According to HSE06, GaNiMo2 in F-43m (on the lattice of Fe2NiGa) has a spin polarization around the Fermi energy of 95.53 % and a maximum site-projected spin moment of 0.836 μ_B. When FeCuSb (P4/nmm) is measured, the ordered moment is 1.5 μB (for Fe, neutron powder diffraction). According to r²SCAN, FeCuSb in P4/nmm has a spin polarization around the Fermi energy of -22.86 % and a maximum site-projected spin moment of 2.819 μ_B.